DFT results

At the GLLB-SC level, ilmenite-type magnesium metastannate [R-3] shows a calculated bandgap of 5.31 eV. Experiment gives MgSnO3 (phase not stated) an optical gap of 3.38 eV (film, direct allowed, spray-deposited from 1:1 Mg:Sn solution, annealed at 500 C, Tauc plot).
At the rigid-ion Morse (force field) level, ZrGeO4 [Pmmm] shows a Hill-averaged shear modulus G_H of 121.7 GPa, a VRH-averaged elastic modulus E of 317.5 GPa, a Poisson's ratio (Hill) of 0.304, a longitudinal sound speed in the polycrystalline material of 8.785 km s⁻¹, a polycrystalline shear wave velocity of 4.660 km s⁻¹ and an elastic Debye temperature θ_D of 692.0 K.
According to SevenNet-l3i5 (machine-learned potential), monoclinic gallium orthoniobate [P2₁/c] has a lowest optical phonon frequency at Γ (imaginary shown as negative) of -176.1 cm⁻¹.
At the SevenNet-0+D3(BJ) (machine-learned potential) level, hexagonal titanium(IV) oxide [P6₂22] (at 6 gigapascals) shows a cell volume per atom of 18.2 Å³ per atom. As measured, TiO2 (P42/mnm) at ambient pressure has a volume of 10.38 Å³/atom (diffraction).
According to SevenNet-l3i5 (machine-learned potential), Nb2O5 [Pmmn] (+2.4% biaxial strain in the (001) plane) has a strain energy of 19.66 meV per atom and an average in-plane stress (tensile positive) of 8.765 GPa.
At the MACE-MPA-0 (machine-learned potential) level, CuCd3Zn2O6 [P3m1] shows a formation energy from the elements of -1.13 eV per atom.
At the SevenNet-l3i5 (machine-learned potential) level, hexagonal molybdenum monophosphide [P-6m2] ((0001) in-plane biaxial strain of -2.4%) (remark: without LO-TO splitting) shows a highest optical phonon frequency at Γ of 369 cm⁻¹. In experiments on unstrained MoP (P-6m2), the highest zone-centre phonon is 409 cm⁻¹ (single crystal, Raman at room temperature).
According to PET-OMat-S (machine-learned potential), orthorhombic Fe₅Ni [Cmmm] ((001) in-plane biaxial strain of +0.75%) has a strain energy of 1.165 meV per atom and an average in-plane stress (tensile positive) of 2.124 GPa.